According to DFT-PBEsol, niobium mononitride (No. 186) has a DOS within ~0.2 eV of E_F of 0.290 states/eV per atom and a mean Fermi velocity ⟨v_F⟩ of 3.310 10⁵ m/s.
At the DFT (LDA) level, TiZr2S6 (No. 164) shows a DOS within ~0.2 eV of E_F of 0.383 states/eV per atom.
According to DFT-PBEsol, TiZrN2 (No. 166) (-0.8% biaxial strain in the (0001) plane) has a DOS within ~0.2 eV of E_F of 0.379 states/eV per atom, a strain energy of 2.008 meV per atom and a mean in-plane normal stress in the tension-positive convention of -3.710 GPa.
At the DFT-PBEsol level, hcp nickel (No. 194) (+1.6% uniaxial strain along [1-100], other dimensions held) shows a DOS within ~0.2 eV of E_F of 2.050 states/eV per atom, a spin polarization around the Fermi energy of -83.48 %, a highest spin moment of any atom of 0.648 Bohr magnetons, a strain energy of 2.894 meV per atom and a σ (uniaxial, tension positive) of 5.565 GPa. Experiment gives unstrained Ni (Fm-3m) an ordered moment of 0.62 μB (for Ni, neutron scattering).
According to DFT (LDA), TiW2ZrSi4 (No. 25) (+0.5% biaxial strain in the (100) plane) has a DOS within ~0.2 eV of E_F of 0.423 states/eV per atom, a strain energy of 0.793 meV per atom and a mean in-plane normal stress in the tension-positive convention of 1.685 GPa.
According to revPBE+D3(BJ), AgTe3 (Im-3m) (+1.5% uniaxial strain along [111], other dimensions held) (remark: doubtful) has a DOS within ~0.2 eV of E_F of 0.419 states/eV per atom and a mean Fermi velocity ⟨v_F⟩ of 8.027 10⁵ m/s.
According to r2SCAN+D3(BJ)-ATM, Ta2NbTi2Si5 (No. 160) has a DOS within ~0.2 eV of E_F of 0.509 states/eV per atom.
At the r2SCAN+rVV10 level, TaSi4CGe4 (No. 44) shows a DOS within ~0.2 eV of E_F of 0.381 states/eV per atom.
According to DFT-PBE, B2 RhIn has a DOS within ~0.2 eV of E_F of 0.560 states/eV per atom and a mean Fermi velocity ⟨v_F⟩ of 4.069 10⁵ m/s.
At the DFT-PBEsol level, BiSi3 (No. 229) (-1% biaxial strain in the (001) plane) shows a DOS within ~0.2 eV of E_F of 0.533 states/eV per atom, a strain energy of 2.853 meV per atom and a mean in-plane normal stress in the tension-positive convention of -2.292 GPa.
At the DFT-PBEsol level, TiPbCSn (No. 156) shows a DOS within ~0.2 eV of E_F of 0.780 states/eV per atom and a highest spin moment of any atom of 0.970 Bohr magnetons.
According to DFT (LDA), TaS (P63/mmc) has a DOS within ~0.2 eV of E_F of 0.591 states/eV per atom and a mean Fermi velocity ⟨v_F⟩ of 5.986 10⁵ m/s.